Compound & Space group & System & experiment & Theory & Result \\
\hline
intermetallic Ni$_{7}$Al$_{2}$Pb$_{2}$ & P$\bar{6}$m2, no. 187 & - & - & AM05 & average volume per atom 13.5 Å³ per atom \\
barium strontium silicide (BaSrSi$_{4}$) & P2/m, no. 10 & +0.75% isotropic strain within the (010) plane & - & LDA & average volume per atom 23.5 Å³ per atom \\
Co & Fm-3m & - & Co (cubic close-packed (fcc), nanocrystalline, Fm-3m): ordered moment = 1.8 μB (film, 21.6 nm, for Co, 300 K, SQUID magnetometry) & PBEsol & total DOS at the Fermi energy 1.162 states/eV per atom; average v$_{F}$ 3.837 10⁵ m/s; spin polarisation near the Fermi level -74.48 %; largest on-site spin moment 1.690 Bohr magnetons \\
hafnium tantalum carbide (HfTa$_{3}$C$_{4}$) & C2/m, no. 12 & -2% isotropic strain within the (100) plane & - & r²SCAN & average volume per atom 11.1 Å³ per atom \\